Task: estimate the PET-MAD-S 1.6 (machine-learned potential) result for rhombohedral KNbO$_{3}$ in R3m (+1.5% uniaxial strain along [11-20]).
Answer: volume 13.2 Å³ per atom
In experiments on unstrained KNbO3 (P4mm), the volume is 12.98 Å³/atom (diffraction).

Q: What does DFT (r2SCAN) give for FrLuSe$_{2}$ in R$\bar{3}$m?
A: The calculated smallest direct gap is 2.413 eV.